Simulation summary

N12 predicts that β-Ta2N (remark: doubtful: it includes the strain energy of another functional's geometry) has a formation enthalpy of -0.9 eV/atom. In the lab, it shows a formation enthalpy of -270.7 kJ/mol (298.15 K, combustion bomb calorimetry).

GGA-PBEsol gives Cs4Sn2BrCl3I4 (C2/m) a formation enthalpy of -1.5 eV/atom.

r²SCAN predicts that orthorhombic Mo2IrPt5 (Amm2) has a formation enthalpy of -0.2 eV/atom.

PET-OMAD-S (machine-learned potential) gives triclinic Ag4B4TeSSe6 (P1) a formation enthalpy of -0.1 eV/atom.

BEEF-vdW gives orthorhombic Ca2Nb4IrPt3 (Amm2) (remark: doubtful: it relaxed to a cell whose proportions differ from the given one's by over 8%) a formation enthalpy of -0.4 eV/atom.

vdW-DF3-opt2 gives monoclinic Cu2HfS2Se (C2/m) (remark: doubtful: it includes the strain energy of another functional's geometry) a formation enthalpy of -0.9 eV/atom.

GAM predicts that rhombohedral Hg3ZnSe2Te2 (R3m) (remark: doubtful: it includes the strain energy of another functional's geometry) has a formation enthalpy of -0.1 eV/atom.

r²SCAN predicts that orthorhombic In2CrTeO8 (Cmmm) has a formation enthalpy of -1.6 eV/atom.

SevenNet-0 (machine-learned potential) predicts that Rb3O4F (I4/mmm) has a formation enthalpy of -1.3 eV/atom.

OFR2 predicts that oP10-CrB4 has a formation enthalpy of -0.3 eV/atom.

SevenNet-0 (machine-learned potential) predicts that monoclinic Mn4Fe8CoNi (C2) has a formation enthalpy of 0.0 eV/atom.

r2SCAN+D3(BJ) predicts that KLi2F3 (I4/mmm) has a formation enthalpy of -3.1 eV/atom.

r²SCAN gives rhombohedral MgCr5TeSe7 (R3m) a formation enthalpy of -0.8 eV/atom.

PET-OMat-S (machine-learned potential) predicts that monoclinic ZrTi3Ni4In2Sb2 (C2) has a formation enthalpy of -0.5 eV/atom.

GGA-PBEsol gives Ca3AuIn3Ge2 (P-62m) a formation enthalpy of -0.6 eV/atom.

r²SCAN gives hexagonal Rb2KAs (P63/mmc) a formation enthalpy of -0.4 eV/atom.